Calculations on cubic Mg₃HgTe₄ (P-43m) with mBEEF yield a volume per atom of 34 Å³ per atom.
Calculations on monoclinic TaNbPdS₆ (Cm) with r2SCAN+D3(BJ) yield a volume per atom of 19 Å³ per atom.
Calculations on BiSbS4 (Cm) with r2SCAN+D3(BJ) yield a volume per atom of 24 Å³ per atom.
Calculations on tetragonal Cs₂MgI₄ (I4/mmm) with r2SCAN+rVV10 yield a volume per atom of 45 Å³ per atom.
With GGA-PBEsol, we obtain for zinc blende boron nitride a volume per atom of 6 Å³ per atom. In the lab, BN (F-43m) shows a volume of 5.91 Å³/atom (diffraction).
With GGA-PBEsol, we obtain for westerveldite (iron monoarsenide) (remark: not the ground state) a volume per atom of 13 Å³ per atom. In experiments on it, the volume is 13.81 Å³/atom (diffraction).
With MACE-MPA-0+D3(BJ) (machine-learned potential), we obtain for monoclinic silver(I) tellurite (Ag₂TeO₃) (P2₁/c) a volume per atom of 15 Å³ per atom. When Ag2TeO3 (P21/c) is measured, the volume is 15.13 Å³/atom (diffraction).
With MACE-MPA-0 (machine-learned potential), we obtain for monoclinic Au₂SiO₃ (Cc) a volume per atom of 15 Å³ per atom.
With r²SCAN, we obtain for trigonal AsTe₂ (P-3m1) a volume per atom of 28 Å³ per atom.
Calculations on V2CS2 (P-3m1) with r2SCAN+D3(BJ) yield a volume per atom of 13 Å³ per atom.
With r²SCAN, we obtain for trigonal InGaP₂ (P3m1) a volume per atom of 23 Å³ per atom.
With GGA-PBEsol, we obtain for monoclinic In₂Ga₃N₃As₂ (Cm) a volume per atom of 17 Å³ per atom.
With r²SCAN, we obtain for monoclinic ZrTaC₂ (C2/m) a volume per atom of 12 Å³ per atom.
With GGA-PBEsol, we obtain for Mg2Ge2SbAs3 (C2) a volume per atom of 26 Å³ per atom.
With MACE-MPA-0 (machine-learned potential), we obtain for tI32-BaGe₃ a volume per atom of 25 Å³ per atom.
With PET-OMAD-S (machine-learned potential), we obtain for InGa2P2Sb (Cm) a volume per atom of 24 Å³ per atom.
With PET-OMat-S (machine-learned potential), we obtain for monoclinic IrNiO₄ (P2/c) a volume per atom of 11 Å³ per atom.
Calculations on trigonal NbTi₂C₃ (P-3m1) with MACE-MPA-0 (machine-learned potential) yield a volume per atom of 11 Å³ per atom.
Calculations on orthorhombic Co₂FeIn (Immm) with r2SCAN+rVV10 yield a volume per atom of 13 Å³ per atom. Measurements on Co2FeIn (Fm-3m) find a volume of 11.67 Å³/atom (diffraction).
With HSE06+D3(BJ), we obtain for LaIBr (P21/m) a volume per atom of 34 Å³ per atom.
With GGA-PBEsol, we obtain for Tl2LiAgBr2Cl2 (Pmm2) a volume per atom of 27 Å³ per atom.
With PET-OMAD-S (machine-learned potential), we obtain for hexagonal Ca₃Cu₃P₂Sb (P-62m) a volume per atom of 18 Å³ per atom.
Calculations on orthorhombic InGaAl₆P₄As₄ (Imm2) with HSE yield a volume per atom of 22 Å³ per atom.
Calculations on orthorhombic HfTiZrNi₄Si₄ (Imm2) with r²SCAN yield a volume per atom of 14 Å³ per atom.
With GGA-PBEsol, we obtain for Y2FeAl5Ga (I4mm) a volume per atom of 18 Å³ per atom.
With r²SCAN, we obtain for tetragonal Mg₅Ni (P4/mmm) a volume per atom of 19 Å³ per atom.
Calculations on monoclinic Y₂PtGa₂ (C2/m) with r2SCAN+D3(BJ) yield a volume per atom of 21 Å³ per atom.
With r²SCAN, we obtain for cubic BaPdGe (P2₁3) a volume per atom of 26 Å³ per atom.
Calculations on Sc6CN2 (C2/m) with r²SCAN yield a volume per atom of 16 Å³ per atom.
With GGA-PBEsol, we obtain for tetragonal Sc₂AgGa₂ (P4/mbm) a volume per atom of 18 Å³ per atom.
With r²SCAN, we obtain for Be2GeSiP4 (I-4) a volume per atom of 17 Å³ per atom.
Calculations on monoclinic GdCuS₂ (P2₁/c) with GGA-PBEsol yield a volume per atom of 18 Å³ per atom. Measurements on it find a volume of 18.79 Å³/atom (diffraction).